crystal & symmetry & case & method & remark & result & measured \\
\hline
In4P3As & - & (11-20) film, about 10 Å thick ({110} on the underlying cubic axes), with N for the outermost As & DFT-HSE06 & - & valence band maximum below the vacuum level 5.48 eV & - \\
InNbO4 & P2/c & Ir substituting for Nb, 1 in 4 & BLYP & doubtful & calculated largest gap near E$_{F}$ 1.261 eV & - \\
AgAl$_{3}$As$_{2}$Se$_{2}$ & P$\bar{4}$m2, No. 115 & Sn on the As site, 1/8 substitution & DFT-r2SCAN & doubtful & net spin magnetization integrated over the cell 0.333 μB; largest local spin magnetic moment μ$_{spin}$ 0.070 μB & - \\
BaAu3Ga2 & P6/mmm & neutral Ba vacancy, 36-atom cell & DFT-r2SCAN & - & electronic density of states near the Fermi level (within about 0.4 eV) 0.398 states/eV per atom & - \\
ordered Cu$_{3}$In$_{0.5}$Ga$_{0.5}$ & P$\bar{6}$m2, No. 187 & neutral Ga antisite on the Cu site (site 2 of 2), pure-element reservoirs, 24-atom supercell & DFT-r2SCAN & - & ΔE$_{f}$ 0.10 eV & - \\
Ta4WMo & P4/mmm & - & DFT-r2SCAN & - & electronic density of states near the Fermi level (within about 0.2 eV) 0.930 states/eV per atom & - \\
La$_{3}$Ni$_{2}$IrZn$_{3}$ & P$\bar{6}$, No. 174 & - & DFT-r2SCAN & - & V/N 20.2 Å^3/atom & - \\
Ir$_{5}$Pt(110) surface & P4/mmm, No. 123 & 7.7 Å slab & DFT-r2SCAN & - & avg. NN distance r$_{NN}$ 2.641 Å; vertical distance between the film's topmost and bottommost nuclei 5.780 Å; shortest interatomic distance d$_{min}$ 2.607 Å & - \\
CdInGaO$_{4}$ & Cm, No. 8 & neutral In vacancy (6-fold site), pure-element reservoirs, 28-atom supercell & BEEF-vdW & doubtful: it includes the strain energy of another functional's geometry & ΔE$_{f}$ 6.99 eV & - \\
Pb$_{3}$SnSe$_{4}$ & Cmmm, No. 65 & Bi on the Pb site (site 2 of 2), with 8.33% bismuth & DFT-PBEsol & - & calculated energy gap between occupied and unoccupied states 0.000 eV & - \\
La$_{2}$Cu$_{2}$GeSn & P$\bar{6}$m2, No. 187 & Ga on the Ge site, 1/4 substitution & r2SCAN+SOC & - & electronic density of states near the Fermi level (within about 0.4 eV) 0.442 states/eV per atom & - \\
NaMg2InSe4 & I-42m & - & DFT-HSE06 & - & formation energy from the elements -1.17 eV/atom & - \\
BaSb & P$\bar{6}$2m, No. 189 & neutral Sb vacancy (site 1 of 2), 36-site supercell, μ_Ba at the Ba-rich limit & DFT-r2SCAN & doubtful & ΔE$_{f}$ -0.67 eV & - \\
CuHg$_{2}$InSe$_{4}$(010) surface & Cm, No. 8 & 4.2 Å slab & DFT-r2SCAN & - & avg. NN distance r$_{NN}$ 2.449 Å; vertical distance between the film's topmost and bottommost nuclei 2.832 Å; shortest interatomic distance d$_{min}$ 2.327 Å & - \\
Ru$_{3}$Co & P$\bar{6}$m2, No. 187 & neutral Ru vacancy (next to 12 Ru), 36-site supercell, μ_Co at the Co-rich limit & DFT-HSE06 & doubtful: it includes the strain energy of another functional's geometry & ΔE$_{f}$ 1.67 eV & - \\
KAg$_{3}$ZrSe$_{4}$ & P$\bar{4}$3m, No. 215 & - & DFT-PBEsol & - & polycrystalline shear modulus in the Voigt-Reuss-Hill approximation 3.40 GPa; Young's modulus (Voigt–Reuss–Hill average) 9.89 GPa; stiffness matrix element C11 54.10 GPa; stiffness matrix element C12 25.55 GPa & - \\
Y$_{8}$Al(110) surface & I4/mmm, No. 139 & 14.8 Å slab & rMS-RPBEl & - & WF 2.87 eV & - \\
Hf4Se7Te & P3m1 & Cl substituting for Se (site 4 of 7), 1 in 21 & r2SCAN+D3(BJ) & - & ΔE$_{sub}$ -0.31 eV & - \\
Co$_{2}$Pt$_{4}$Ni$_{3}$(001) surface & C2/m, No. 12 & 12.8 Å slab & DFT-r2SCAN & - & electronic density of states near the Fermi level (within about 0.2 eV) 0.745 states/eV per atom; spin polarization near the Fermi level -62.69 %; largest local spin magnetic moment μ$_{spin}$ 2.164 μB & - \\
TlMnVBr$_{6}$ & P312, No. 149 & neutral native vanadium interstitial, pure-element reservoirs, 27-atom supercell & r2SCAN+rVV10 & doubtful: it includes the strain energy of another functional's geometry & ΔE$_{f}$ -1.04 eV & - \\
alpha-As$_{2}$Te$_{3}$ & C2/m, No. 12 & Pb on the Te site (site 3 of 3), 1/18 substitution & r2SCAN+rVV10 & - & ΔE$_{sub}$ 0.48 eV & - \\
SrPtZn & Pnma, No. 62 & Cd on the Zn site, with 25% cadmium & DFT (LDA) & - & electronic density of states near the Fermi level (within about 0.4 eV) 0.352 states/eV per atom & - \\
fluorite CaF$_{2}$ & - & - & DFT (LDA) & - & calculated band gap 6.90 eV & band gap = 12.0 eV \\
Ir$_{3}$Co & Pmmm, No. 47 & - & r2SCAN+rVV10 & - & electronic density of states near the Fermi level (within about 0.4 eV) 0.963 states/eV per atom; spin polarization near the Fermi level -10.37 %; largest local spin magnetic moment μ$_{spin}$ 1.860 μB & - \\